Q: What does r2SCAN+rVV10 give for monoclinic Ba2Y3Te6 (space group No. 12)?
A: The partial DOS of Ba 5d states at EF per eV and Ba atom is 0.40, the partial DOS of Y 4d states at EF per eV and Y atom is 0.69, the partial DOS of Te 5s states at EF per eV and Te atom is 0.002 and the partial DOS of Te 5p states at EF per eV and Te atom is 0.041.

Task: estimate the r2SCAN+rVV10 result for trigonal Ra2OBrF (space group No. 156).
Answer: CBM effective mass 0.36 m0

Task: estimate the r2SCAN+rVV10 result for triclinic RbMnThS4 (space group No. 2).
Answer: shortest Mn–S distance 2.23 angstrom, shortest Th–S distance 2.75 angstrom and shortest Rb–S distance 3.33 angstrom

Q: What does r2SCAN give for monoclinic BaPb(CO3)2 (space group No. 15)?
A: The average Bader volume per Ba atom is 24.5 Å^3, the average Bader volume per Pb atom is 21.9 Å^3, the average Bader volume per C atom is 3.4 Å^3 and the average Bader volume per O atom is 15.8 Å^3.

Q: What does r2SCAN give for cubic Er4Os7Ge6 (space group No. 229) (remark: metallic, and in good metals electrons carry most of the heat)?
A: The electronic thermal conductivity from the Wiedemann–Franz law at room temperature is 6.7 W m-1 K-1, the ratio of bulk modulus to shear modulus is 1.95, the longitudinal sound velocity vL is 4.72 km s⁻¹, the transverse elastic wave velocity vt is 2.61 km s⁻¹, the mean sound velocity vm is 2.90 km s⁻¹, the Debye temperature is 338 K and the minimum lattice thermal conductivity κ_min is 0.84 W m-1 K-1.

Task: estimate the r2SCAN+rVV10 result for BaLaAgS3 (space group Pnma).
Answer: 44 component of the elastic stiffness tensor in Voigt notation 36.7 GPa, 55 component of the elastic stiffness tensor in Voigt notation 16.6 GPa and 66 component of the elastic stiffness tensor in Voigt notation 29.2 GPa

Q: What does r2SCAN give for orthorhombic CaPtGa2 (space group No. 63)?
A: The ε2^inter(0.5 eV) is 32, the ε2^inter(0.75 eV) is 31, the ε2^inter(1 eV) is 30, the ε2^inter(1.25 eV) is 22, the ε2^inter(1.5 eV) is 18 and the ε2^inter(2 eV) is 15.

Task: estimate the r2SCAN result for tetragonal Ca2Pt4CuAs3 (space group No. 115).
Answer: shortest Pt–As distance 2.41 angstrom, shortest Pt–Cu distance 2.49 angstrom and shortest Ca–Cu distance 3.25 angstrom

Q: What does r2SCAN give for orthorhombic Gd2ReB6 (space group No. 55)?
A: The net magnetic moment μ is 1.5 Bohr magnetons per atom.

Q: What does HSE06 give for BaNb2O3(PO4)2 (space group R-3m)?
A: The calculated direct gap Eg^dir is 3.51 eV and the calculated SOC-corrected band gap is 3.49 eV.
In experiments on it, the band gap is 3.55 eV (powder, UV/Vis spectroscopy).

Task: estimate the r2SCAN+U result for Tl2UF6 (space group Immm).
Answer: volume per atom 19 A^3/atom

Q: What does r2SCAN give for tetragonal YSc4Cu5 (space group No. 123)?
A: The DOS at EF is 0.58 per eV per atom.

Q: What does r2SCAN give for SrPbCdO4 (space group P2/m)?
A: The average Bader volume per Sr atom is 16.0 Å^3, the average Bader volume per Pb atom is 14.3 Å^3, the average Bader volume per Cd atom is 15.3 Å^3 and the average Bader volume per O atom is 14.0 Å^3.

Q: What does r2SCAN give for orthorhombic MgInGaS4 (space group No. 74)?
A: The 11 component of the elastic stiffness tensor in Voigt notation is 134 GPa, the 12 component of the elastic stiffness tensor in Voigt notation is 38.7 GPa, the 13 component of the elastic stiffness tensor in Voigt notation is 62.4 GPa, the 22 component of the elastic stiffness tensor in Voigt notation is 144 GPa, the 23 component of the elastic stiffness tensor in Voigt notation is 64.2 GPa and the 33 component of the elastic stiffness tensor in Voigt notation is 115 GPa.

Task: estimate the r2SCAN result for hexagonal Hf6InSb2 (space group No. 189).
Answer: partial DOS of Hf 5d states at EF per eV and Hf atom 0.41, partial DOS of In 5s states at EF per eV and In atom 0.008, partial DOS of In 5p states at EF per eV and In atom 0.036, partial DOS of Sb 5s states at EF per eV and Sb atom 0.002 and partial DOS of Sb 5p states at EF per eV and Sb atom 0.040

Q: What does r2SCAN give for monoclinic Sr3Cu2Au4 (space group No. 12)?
A: The shortest Cu–Au distance is 2.54 angstrom and the shortest Sr–Au distance is 3.25 angstrom.

Task: estimate the r2SCAN result for monoclinic CrMn6Ga3 (space group No. 11).
Answer: net magnetic moment μ 1.1 Bohr magnetons per atom

Q: What does r2SCAN give for trigonal Y2MgCu3 (space group No. 164)?
A: The wavelength of the reflectance dip is 430 nm and the R_min at the reflectivity dip is 31 %.

Q: What does HSE06 give for tetragonal FeBeSi (space group No. 107)?
A: The calculated direct gap Eg^dir is 2.10 eV and the calculated SOC-corrected band gap is 1.52 eV.

Q: What does r2SCAN+rVV10 give for orthorhombic CaYCuTe3 (space group No. 63)?
A: The linear pressure coefficient of Eg is -31.8 meV/GPa, the calculated dE_g/d ln V is 1.43 eV, the calculated direct-gap volume deformation potential aV is 0.64 eV and the bulk modulus −V(∂P/∂V) is 45.1 GPa.

Q: What does r2SCAN give for tetragonal BaCaLa2Ni (space group No. 123)?
A: The ε2^inter(0.5 eV) is 60, the ε2^inter(0.75 eV) is 44, the ε2^inter(1 eV) is 31, the ε2^inter(1.25 eV) is 22, the ε2^inter(1.5 eV) is 20 and the ε2^inter(2 eV) is 16.

Q: What does r2SCAN+U give for ScGeMoO6 (space group P42nm)?
A: The volume per atom is 11 A^3/atom.

Task: estimate the r2SCAN+rVV10 result for Rb5As2I2 (space group Cmce).
Answer: net magnetic moment μ 0.1 Bohr magnetons per atom

Q: What does r2SCAN give for tetragonal PZT 25/75 (space group No. 107)?
A: The basal-plane hole effective mass is 0.47 m0 and the c-axis hole effective mass is 1.1 m0.

Q: What does r2SCAN shifted to the HSE06 gap give for tetragonal NaAg2AsS4 (space group No. 121)?
A: The long-wavelength refractive index is 2.39, the ε∞ is 5.73, the refractive index at 589 nm is 2.66, the static electronic birefringence is 0.005, the optical birefringence at 589 nm is 0.045 and the direct absorption edge (α = 1 μm⁻¹) is 2.33 eV.

Task: estimate the r2SCAN result for tetragonal Ni4Pt5Zn (space group No. 123).
Answer: 11 component of the elastic stiffness tensor in Voigt notation 366 GPa, 12 component of the elastic stiffness tensor in Voigt notation 127 GPa, 13 component of the elastic stiffness tensor in Voigt notation 183 GPa, 33 component of the elastic stiffness tensor in Voigt notation 280 GPa, 44 component of the elastic stiffness tensor in Voigt notation 116 GPa and 66 component of the elastic stiffness tensor in Voigt notation 75.5 GPa

Task: estimate the r2SCAN result for cubic Ca3Ru4Ga4 (space group No. 217).
Answer: formation energy per atom -0.4 eV atom⁻¹

Q: What does r2SCAN+rVV10 give for triclinic C18H12CrN3O2 (space group No. 2)?
A: The valence band edge splitting ΔEv between spin channels is 0.02 eV and the E_CBM(opposite spin) − E_CBM is 0.04 eV.

Task: estimate the r2SCAN result for tetragonal ZrIrPdZn (space group No. 119).
Answer: shortest Ir–Zn distance 2.77 angstrom, shortest Zr–Ir distance 2.77 angstrom and shortest Zr–Pd distance 2.77 angstrom

Q: What does r2SCAN give for tetragonal TiTa5W4 (space group No. 123)?
A: The partial DOS of Ti 3d states at EF per eV and Ti atom is 1.21, the partial DOS of Ta 5d states at EF per eV and Ta atom is 0.65 and the partial DOS of W 5d states at EF per eV and W atom is 0.78.

Q: What does r2SCAN give for cubic LaNi4Ag (space group No. 216)?
A: The net magnetic moment μ is 0.2 Bohr magnetons per atom.

Q: What does r2SCAN+rVV10 give for orthorhombic BaCuMgTe3 (space group No. 63)?
A: The density of states at the Fermi energy including spin-orbit interaction is 0.45 per eV per atom.